First-principles data

With DFT (r2SCAN), we obtain for tetragonal W2CoIn (space group I4/mmm) a total magnetic moment per atom of 0.00 μB/atom.
Calculations on orthorhombic Sr2GeO4 (space group Fddd) with DFT (r2SCAN) yield an enthalpy of formation of -2.72 eV atom⁻¹.
With DFT (r2SCAN), we obtain for α-PtO2 (space group P-3m1) a K_0 of 73 GPa. Measurements on PtO2 (Pa-3) find a bulk modulus of 314 GPa.
Calculations on rhombohedral Li2NiO2 (space group R-3m) with r²SCAN+U+rVV10 yield a density of 4.20 g/cc and a formation energy with respect to competing phases of 27 meV per atom.
With r²SCAN+rVV10, we obtain for tetragonal K2Zn13Te14 (space group P-4m2) a shear elastic modulus of 23 GPa and a Young's modulus of elasticity of 58 GPa.
Calculations on Al5O6(AsO4) (space group P-1) with hybrid DFT (HSE06) yield a theoretical band gap of 5.23 eV.
Calculations on the (100) surface of Co8Si (space group I4/mmm) with DFT (r2SCAN) yield a surface formation energy of 2.41 J m⁻².
With GW (G₀W₀@r²SCAN), we obtain for CrVO4-type InPO4 (start: r²SCAN) a theoretical band gap of 5.64 eV. When InPO4 (Cmcm) is measured, the band gap is 4.5 eV (orthorhombic).
With DFT (r2SCAN), we obtain for MgZrO3 (space group R3c) an enthalpy of formation of -3.39 eV atom⁻¹.
With DFT (r2SCAN), we obtain for Hf3Os2Tl (space group P4/mmm) an enthalpy of formation of -0.46 eV atom⁻¹.
With DFT (r2SCAN), we obtain for Co3In6Te (space group I4/mmm) a shear elastic modulus of 41 GPa and a Young's modulus of elasticity of 102 GPa.
With DFT (r2SCAN), we obtain for Cu4ZnAl (space group P4/nmm) an enthalpy of formation of -0.17 eV atom⁻¹.
Calculations on the triclinic Pd3Pt5Au4(001) surface (space group P-1) (slab: large) with DFT (r2SCAN) yield a r²SCAN ΔE_ads(O) of 2.68 eV, an adsorption energy of OOH calculated with the r²SCAN functional of 4.15 eV and a r²SCAN adsorption energy difference ΔE_O − ΔE_OOH of -1.48 eV.
Calculations on NaInSe2 (space group R-3m) with DD-r²SCANH with spin-orbit coupling yield a lowest direct band-to-band transition energy minus band gap in DD-r2SCANH of 0.28 eV.
With DFT (r2SCAN), we obtain for the tetragonal NbSiO4(310) surface (space group I41/amd) a surface formation energy of 1.04 J m⁻².
With DFT (r2SCAN), we obtain for RbSc3Hf2N6 (space group P63/mmc) a shear elastic modulus of 107 GPa and a Young's modulus of elasticity of 266 GPa.
Calculations on trigonal NiZr2Te4 (space group P-3m1) (spin-restricted) with DFT (r2SCAN) yield a density of 5.98 g/cc, a cohesive energy of 4.47 eV atom⁻¹ and a D(E_F) of 0.174 per eV per atom.
With DFT (r2SCAN), we obtain for tetragonal Zn19S18 (space group P-4m2) a density of 4.09 g/cc, a formation energy with respect to competing phases of 29 meV per atom and a cohesive energy of 3.12 eV atom⁻¹.
With DFT (r2SCAN), we obtain for orthorhombic AlSi4C4N (space group Pmn21) a shear elastic modulus of 184 GPa and a Young's modulus of elasticity of 433 GPa.
Calculations on cubic perovskite SrGeO3 with DD-r²SCANH with spin-orbit coupling yield a lowest direct band-to-band transition energy minus band gap in DD-r2SCANH of 0.69 eV.
With r²SCAN+rVV10, we obtain for triclinic La3SnSb4S12 (space group P1) an atomic volume of 24.8 Å³/atom.
With r²SCANh, we obtain for hexagonal Ca3SbBO3 (space group P63/mmc) a total magnetic moment per atom of 0.00 μB/atom.
With DFT (r2SCAN), we obtain for the L10 CoPt(201) surface a surface formation energy of 2.05 J m⁻².
With r²SCAN+rVV10, we obtain for cubic TlTaO3 (space group Pm-3m) a shear elastic modulus of 119 GPa and a Young's modulus of elasticity of 302 GPa.